According to r2SCAN+rVV10, Gd4C2I5 (C2/m, No. 12) has a volume of 29.0 Å³ per atom.
At the r²SCAN level, ScTl3Se3 (P2_1/m, No. 11) shows a volume of 30.1 Å³ per atom.
At the r²SCAN level, Ta2SrSb2O9 (Fmm2, No. 42) shows a volume of 13.9 Å³ per atom.
At the r2SCAN+rVV10 level, titanyl sulfate (TiO(SO4)) (Pnma, No. 62) shows a volume of 13.6 Å³ per atom. When it is measured, the volume is 12.95 Å³/atom (298 K, diffraction).
According to r2SCAN+rVV10, NaCSO3F3 (R-3) has a volume of 13.5 Å³ per atom.
According to r²SCAN, Hf4DyN6 (C2/m, No. 12) has a volume of 13.0 Å³ per atom.
According to r²SCAN, KGe3As3 (Pbam, No. 55) has a volume of 27.3 Å³ per atom.
According to HSE06, tetragonal thallium indium diselenide (I4/mcm, No. 140) has a volume of 28.9 Å³ per atom. As measured, it has a volume of 27.90 Å³/atom (diffraction).
At the r²SCAN level, filled beta-Mn-type Ni2Mo3N shows a volume of 12.0 Å³ per atom. In the lab, Ni2Mo3N (P4132) shows a volume of 12.17 Å³/atom (diffraction).
At the r2SCAN+U level, MnP4O11 (P2_1/c, No. 14) shows a volume of 13.9 Å³ per atom. In the lab, MnP4O11 (P21/c) shows a volume of 13.73 Å³/atom (diffraction).
According to r²SCAN, Al2SiTe (P-3m1, No. 164) has a volume of 26.7 Å³ per atom.
According to r²SCAN, gamma-tantalum oxynitride has a volume of 13.4 Å³ per atom. When it is measured, the volume is 13.51 Å³/atom (diffraction).
According to r2SCAN+rVV10, CoGa3N20O56 (C2, No. 5) has a volume of 12.1 Å³ per atom.
According to r2SCAN+U, YCr8Ti7F48 (P-1) has a volume of 13.1 Å³ per atom.
At the r2SCAN+U level, gadolinium bromotungstate (GdWO4Br) (P-1, No. 2) shows a volume of 18.3 Å³ per atom.
According to r²SCAN, AgCsTe2 (C2/m, No. 12) has a volume of 38.1 Å³ per atom.
At the HSE06+D3 level, YAu3(NO2)4(NO3)16 (P-1) shows a volume of 13.3 Å³ per atom.
At the r²SCAN level, Nb15BiN20 (Cm, No. 8) shows a volume of 11.6 Å³ per atom.
According to HSE06, lanthanum chromite (LaCrO3) (Pnma, No. 62) has a volume of 11.7 Å³ per atom. Experiment gives it a volume of 11.71 Å³/atom (298 K, diffraction).
According to revTPSS, Al5Ni2Ho (Immm, No. 71) has a volume of 15.9 Å³ per atom.
According to r2SCANh, Cu4Al4TeO32S7 (Cm, No. 8) has a volume of 12.8 Å³ per atom.
According to r²SCAN, Pt5Mn3 (Cmmm, No. 65) has a volume of 14.8 Å³ per atom.
According to r²SCAN, WPt31S32 (Imm2, No. 44) has a volume of 18.8 Å³ per atom.
At the r2SCANh level, AuAgTeS3 (P2_1/m, No. 11) shows a volume of 23.5 Å³ per atom.
At the r2SCAN+U level, Nb8SnCo8Sr15O48 (C2, No. 5) shows a volume of 11.8 Å³ per atom.
According to r2SCAN+U, HgZn8Fe3P8O32 (P-1, No. 2) has a volume of 12.4 Å³ per atom.
At the r²SCAN level, MnAs2O6 (P-31m, No. 162) shows a volume of 10.4 Å³ per atom.
At the r²SCAN level, FeHg8Cu8Ag8Ge7S32 (I-4, No. 82) shows a volume of 21.4 Å³ per atom.
According to r2SCAN+rVV10, Cs2(OH)Cl (P21/m) has a volume of 25.1 Å³ per atom.
At the r²SCAN level, PdGdKO3 (C2/m, No. 12) shows a volume of 14.9 Å³ per atom. Experiment gives PdGdKO3 (C2/m) a volume of 15.04 Å³/atom (294 K, diffraction).
At the r²SCAN level, V4SrBaN8 (P-31m, No. 162) shows a volume of 14.8 Å³ per atom.
At the r²SCAN level, brownmillerite GaMnCa2O5 (Ima2, No. 46) shows a volume of 12.2 Å³ per atom.